Experimentally, Sb2AsS2 (C2/m) at ambient pressure has a volume of 24.04 Å³/atom (diffraction). According to DFT (LDA), Sb2AsS2 (C2/m) (at 3 GPa) has an average volume per atom of 21.6 Å³ per atom.
According to rVV10, Hf3Zr2SSe9 (#156) has a minimum optical phonon frequency ω_min at the Γ point (imaginary modes negative) of 13.06 cm^-1.
Experimentally, unstrained Bi4O7 (P-1) has a volume of 15.47 Å³/atom (diffraction). At the MACE-MPA-0 (machine-learned potential) level, Bi4O7 (#2) ((001)-plane biaxial strain: -2%) shows an average volume per atom of 15.7 Å³ per atom.
According to rVV10, RuSF (#156) has a minimum optical phonon frequency ω_min at the Γ point (imaginary modes negative) of 190.3 cm^-1.
According to DFT (r2SCAN), Sn8PbSi (I-4) (remark: without LO-TO splitting) has a highest-frequency Γ mode without LO–TO splitting of 312 cm^-1.
Experimentally, In3AlP4 (alloy, P63mc) has a band gap of 2.05 eV (nanostructure, 300 K, cathodoluminescence). At the hybrid DFT (HSE06) level, In3AlP4 (#6) shows a theoretical E_g (direct) of 1.944 eV.
At the SevenNet-0 (machine-learned potential) level, SrPd2SiP (I4mm) shows a minimum optical phonon frequency ω_min at the Γ point (imaginary modes negative) of 62.75 cm^-1.
At the DFT (r2SCAN) level, RbInI2 (#15) shows a mass per unit volume of 3.997 g/cm3, an average nearest-neighbor distance of 3.383 Å, a lattice parameter a of 10.41 Å, a b of 10.10 Å, a unit cell dimension c of 8.740 Å and a β (conventional cell) of 124.8 °.
According to DFT (r2SCAN), Al6N2P3As (#156) has a formation energy per atom of -0.68 eV per atom.
At the DFT (r2SCAN) level, LaSc3O6 (#148) shows a mass per unit volume of 4.396 g/cm3, an average nearest-neighbor distance of 2.100 Å, a lattice parameter a of 5.691 Å, a unit cell dimension c of 14.94 Å and a La-site bond length averaged over the 6 nearest neighbours of 2.417 Å.
At the DFT (PBEsol) level, Li2Zn2PSb (R3m) shows an average volume per atom of 18.0 Å³ per atom.
According to vdW-DF-cx, MoCdInF6 (#149) has a maximum local spin moment of 2.406 μ_B.
According to MACE-MPA-0 (machine-learned potential), Na3BiSe4 (#121) has a minimum optical phonon frequency ω_min at the Γ point (imaginary modes negative) of 33.09 cm^-1.
According to PBEsol+DMFT, Ni2AuAg (#225) has a theoretical E_g of 0.00 eV.
According to r²SCAN-L, MoPd4 (#87) ((001)-plane biaxial strain: +2%) has a density of states N(E) averaged over approximately E_F ± 0.2 eV of 0.835 states/eV per atom, an E_strain of 7.240 meV per atom and an average in-plane stress (tensile positive) of 3.647 GPa.
At the HSE06+D3(BJ) level, C5P4 (R3c) (at 0.5 GPa) shows a theoretical E_g of 3.26 eV.